Simulation summary

formula  symmetry  case  measured  functional  remark  result
BeMg3S3Se  R3m  -  -  DFT-r2SCAN  -  hole mass (harmonic mean over directions) 0.656 m_e
Cs<sub>4</sub>Cu<sub>3</sub>Ag intermetallic  Pmm2  +2% biaxial strain in the (001) plane  -  BEEF-vdW  -  mean in-plane stress, positive in tension 0.318 GPa
francium sodium telluride FrNaTe  P4/nmm  -  -  DFT-PBEsol  -  volume 40.1 Å³ per atom
wurtzite InP  P63mc  -1.5% biaxial strain in the (10-10) plane  InP (P63mc): band gap 1.42 eV (nanostructure, 300 K, photoluminescence)  DFT-HSE06  -  computed smallest direct gap 1.531 eV
KHBr<sub>2</sub>  R-3m  -  -  TPSSh  -  volume 38.6 Å³ per atom
Hg<sub>2</sub>Zn<sub>2</sub>Se<sub>3</sub>Te  C2  -  -  DFT-HSE06  -  volume 27.4 Å³ per atom
Sr2NaLaIr  P4/mmm  -  -  DFT-PBEsol  without LO-TO splitting  highest zone-center phonon 146 cm⁻¹
CaPtAuIn intermetallic  R3m  -  -  DFT-HSE06  -  computed band gap 0.00 eV
Fe<sub>2</sub>Pd<sub>4</sub>CuPt intermetallic  Cmmm  -  -  DFT-r2SCAN  without LO-TO splitting  highest zone-center phonon 238 cm⁻¹
indium metal  I4/mmm  +1% uniaxial strain along [001]  unstrained In (I4/mmm): plasma energy 10.9 eV (unrestricted Drude plus two-Lorentz fit)  DFT-PBEsol  -  density of states within about 0.2 eV of the Fermi level 0.426 states/eV per atom; mean Fermi velocity 15.46 10⁵ m/s; Drude plasma energy (mean over directions) 10.51 eV; Drude plasma energy (in the basal plane) 10.39 eV; Drude plasma energy (along c) 10.73 eV; resistivity times mean free path, ρλ (mean over directions) 7.306 10⁻¹⁶ Ω m²
Ba2PbF6  Immm  +1.6% biaxial strain in the (010) plane  -  DFT-PBEsol  without LO-TO splitting  highest zone-center phonon 304 cm⁻¹
magnesium cadmium mercury sulfide MgCd<sub>3</sub>Hg<sub>2</sub>S<sub>6</sub>  P3m1  +0.8% uniaxial strain along [11-20]  -  DFT-HSE06  -  mean transverse strain -0.285 %
scandium zirconium oxide Sc<sub>2</sub>Zr<sub>2</sub>O<sub>7</sub>  Fd-3m  -  -  DFT-PBEsol  without LO-TO splitting  highest zone-center phonon 787 cm⁻¹
La6Sb3Se2S  C2/m  -  -  mBEEF  -  volume 31.1 Å³ per atom
MoAl<sub>3</sub>Cu<sub>2</sub> intermetallic  P4/mmm  -  -  DFT-HSE06  -  formation energy -0.11 eV per atom
copper germanium selenide  Cc  -  a = 6.77, b = 11.862, c = 6.771 Å (single crystal, 293 K, single-crystal X-ray diffraction, on the paper's own axes); Cu2GeSe3 (tetragonal): density 5.57 g/cm³ (300 K)  DFT-r2SCAN  -  lattice constant a 6.784 Å; lattice constant b 11.82 Å; lattice constant c 6.827 Å; density 5.609 g/cm³; mean distance to the nearest neighbour 2.385 Å; β of the conventional cell 109.2 °